{"formula": "PbSc2TiO6", "sg": "R32, #155", "case": "pressure: 6 GPa", "xc": "r2SCAN meta-GGA", "a-axis length [angstrom]": 5.532, "unit-cell edge length c [angstrom]": 13.87, "crystal density [g/cc]": 5.976, "mean nearest-neighbour distance [angstrom]": 1.964, "shortest O nearest-neighbour distance [angstrom]": 1.829, "d_max from O to its first coordination shell [angstrom]": 1.994}
{"formula": "Ti2SiGe", "sg": "Pmmm, #47", "xc": "DFT (PBE)", "a-axis length [angstrom]": 3.661, "lattice constant b [angstrom]": 3.788, "unit-cell edge length c [angstrom]": 4.457, "crystal density [g/cc]": 5.277, "mean nearest-neighbour distance [angstrom]": 2.634, "shortest Si nearest-neighbour distance [angstrom]": 2.634}
{"formula": "TiTa", "sg": "Cmmm, #65", "case": "-1.6% strain applied along the [100] axis", "xc": "DFT (PBEsol)", "a-axis length [angstrom]": 3.177, "lattice constant b [angstrom]": 4.623, "unit-cell edge length c [angstrom]": 4.627, "crystal density [g/cc]": 11.18, "mean nearest-neighbour distance [angstrom]": 2.805, "shortest Ti nearest-neighbour distance [angstrom]": 2.805}
{"formula": "ZnCdPbO3", "sg": "P4mm", "xc": "r2SCAN+rVV10", "a-axis length [angstrom]": 4.047, "unit-cell edge length c [angstrom]": 11.56, "crystal density [g/cc]": 7.594, "mean nearest-neighbour distance [angstrom]": 2.153}
{"formula": "SnSi2CGe2", "sg": "P3m1, #156", "case": "-3% strain applied along the [0001] axis", "xc": "r2SCAN meta-GGA", "a-axis length [angstrom]": 3.814, "unit-cell edge length c [angstrom]": 18.29, "crystal density [g/cc]": 4.787, "mean nearest-neighbour distance [angstrom]": 2.201, "shortest C nearest-neighbour distance [angstrom]": 1.874, "d_max from C to its first coordination shell [angstrom]": 1.882}
{"formula": "beta-Fe2PO5", "case": "+1.6% strain applied along the [001] axis", "xc": "r2SCAN meta-GGA", "a-axis length [angstrom]": 5.319, "unit-cell edge length c [angstrom]": 12.69, "crystal density [g/cc]": 4.122, "mean nearest-neighbour distance [angstrom]": 1.729, "shortest P nearest-neighbour distance [angstrom]": 1.529, "d_max from P to its first coordination shell [angstrom]": 1.529, "experimental value": "unstrained Fe2PO5 (α, Pnma): density = 4.039 g/cm³ (single crystal); unstrained Fe2PO5 (I41/amd): a = 5.342, c = 12.485 Å (17 K, diffraction)"}
{"formula": "WO3", "sg": "Im-3", "xc": "DFT (PBE)", "a-axis length [angstrom]": 7.668, "crystal density [g/cc]": 6.830, "mean nearest-neighbour distance [angstrom]": 1.917, "shortest O nearest-neighbour distance [angstrom]": 1.917, "d_max from O to its first coordination shell [angstrom]": 1.917, "experimental value": "WO3 (P21/c): density = 7.27 g/cm³"}
{"formula": "AgCuSn", "sg": "I4/mmm", "case": "+2% uniaxial strain along [110]", "xc": "r2SCAN meta-GGA", "a-axis length [angstrom]": 4.214, "unit-cell edge length c [angstrom]": 12.54, "crystal density [g/cc]": 8.659, "mean nearest-neighbour distance [angstrom]": 2.709, "shortest Ag nearest-neighbour distance [angstrom]": 2.689, "d_max from Ag to its first coordination shell [angstrom]": 3.019}